Computed values

TiSi₂C₃ in I4̄m2, #119, -0.5% biaxial strain in the (001) plane; PET-OMAD-S (machine-learned potential); volume 11 Å³/atom
TiV₂CN₂ in P6̄m2, #187; DFT-PBEsol; transverse speed of sound in a polycrystal 5.840 km/s; elastic Debye temperature 927.4 K
C40 vanadium disilicide in P6₄22, #181; DFT-PBE; volume 13 Å³/atom [lab value: volume 12.82 Å³/atom (diffraction)]
zinc-blende ZnSe, +0.75% biaxial strain in the (001) plane; DFT-PBEsol; mean lattice thermal conductivity at 300 K 18.54 W/(m K); lattice thermal conductivity across the c axis at 300 K 18.87 W/(m K); lattice thermal conductivity along the c axis at 300 K 17.88 W/(m K); mean lattice thermal conductivity at 300 K with a single isotope of each element 19.51 W/(m K) [lab value: unstrained ZnSe (F-43m): thermal conductivity 19 W/(m K) (300 K), thermal conductivity 0.19 W/(cm K) (298 K), thermal conductivity 19 W/(m K) (300 K, lattice part)]
ZrTa₃C₄ in Pmmm, #47; LDA (VWN); density of states within about 0.2 eV of the Fermi level 0.326 states/eV per atom
zinc-blende cadmium sulfide, at 2 GPa; DFT-PBEsol; elastic constant C44 24.67 GPa; Poisson's ratio (Hill average) 0.395; longitudinal speed of sound in a polycrystal 4.303 km/s; transverse speed of sound in a polycrystal 1.794 km/s; elastic Debye temperature 209.3 K [lab value: CdS (P63mc) at ambient pressure: Poisson's ratio 0.364 (isotropic average of measured elastic constants); CdS (hexagonal, P63mc) at ambient pressure: Debye temperature 215 K; CdS (hexagonal, point group 6mm, P63mc) at ambient pressure: longitudinal speed of sound 4500 m/s (single crystal, extensional mode); CdS (wurtzite, P63mc) at ambient pressure: transverse speed of sound 1.84 km/s]
AuAg in P4/mmm, #123; DFT-PBEsol; transverse speed of sound in a polycrystal 1.531 km/s; elastic Debye temperature 201.4 K
ordered Hf₀.₇₅Ti₀.₂₅B₂ in P6/mmm, #191; PET-OMAD-S (machine-learned potential); formation energy -1.1 eV/atom
fluorite-type mercuric fluoride, at 6 GPa; DFT-r2SCAN; electron effective mass 0.31 m_e
BGaP₂ in R3m, #160; PW91; volume 16 Å³/atom
B₂NP in P3m1, #156, +0.8% uniaxial strain along [1-100]; HSE06@PBE; calculated smallest direct gap 1.746 eV
TiRu₂Cu in P4/mmm, #123; DFT-PBEsol; elastic constant C13 225.6 GPa; elastic constant C33 266.6 GPa; elastic constant C44 155.8 GPa; Drude plasma energy (mean over directions) 5.139 eV; Drude plasma energy (in the basal plane) 5.112 eV; Drude plasma energy (along c) 5.193 eV
fcc copper; DFT-PBEsol; density 9.337 g/cm³; mean distance to the nearest neighbour 2.519 Å; lattice constant a 3.562 Å; mean distance from the Cu site to its 12 nearest neighbours 2.519 Å [lab value: density 8.93 g/cm³ (wire), a = 3.61 Å (fcc, 298 K)]
TiSiC₂ in R3m, #160; DFT-PBE; elastic constant C13 94.49 GPa; elastic constant C33 360.8 GPa; elastic constant C44 29.30 GPa; Poisson's ratio (Hill average) 0.331
NiRu₂Ga₃ in P3̄m1, #164; PET-OMAD-S (machine-learned potential); bulk modulus 196 GPa
3C-silver, +0.75% biaxial strain in the (001) plane; PBEsol+SOC; mean Fermi velocity 14.11 10⁵ m/s
CsCl-type TiRu, +0.5% biaxial strain in the (001) plane; DFT-PBEsol; volume 14 Å³/atom [lab value: unstrained TiRu (Pm-3m): volume 14.47 Å³/atom (diffraction)]
chromatite (calcium chromate); PET-OMAD-S (machine-learned potential) (remark: without LO-TO splitting); highest zone-center phonon 924 cm-1
HgTe in F-43m, at 4 GPa; DFT-PBEsol; volume 32 Å³/atom [lab value: HgTe (F-43m) at ambient pressure: volume 33.50 Å³/atom (diffraction)]
CoCuAl₃ in P3m1, #156; DFT-PBEsol; bulk modulus 134 GPa
W2VN3 in P-6m2; DFT-r2SCAN; volume 10 Å³/atom
BeTe in F-43m; PET-OMAD-S (machine-learned potential); shear modulus (Hill average) 38.46 GPa; Young's modulus (Hill average) 94.58 GPa; elastic constant C11 94.38 GPa; elastic constant C12 40.22 GPa; elastic constant C44 48.66 GPa; highest zone-centre vibration of the computed cell 542.7 cm⁻¹ [lab value: BeTe (F-43m): C11 89 GPa (film, Raman frequencies of folded acoustic phonons)]
Mo₃Ni in Pm3̄m, #221; DFT-PBEsol; lowest optical phonon at the zone centre (negative if imaginary) 190.2 cm⁻¹; electron-phonon coupling constant λ 0.580; electrons' mean free path at 300 K 5.672 nm
AlB2-type MgB2 in P6/mmm, -1.5% uniaxial strain along [11-20]; DFT-PBEsol; lattice constant c 3.511 Å; density 2.710 g/cm³; mean distance to the nearest neighbour 1.995 Å; shortest distance from B to its first shell of neighbours 1.755 Å; longest distance from B to its first shell of neighbours 1.760 Å; mean transverse strain 0.211 % [lab value: unstrained MgB2 (P6/mmm): density 2.57 g/cm³; unstrained MgB2 (hexagonal, P6/mmm): a = 3.086, c = 3.521 Å (powder, 300 K, diffraction)]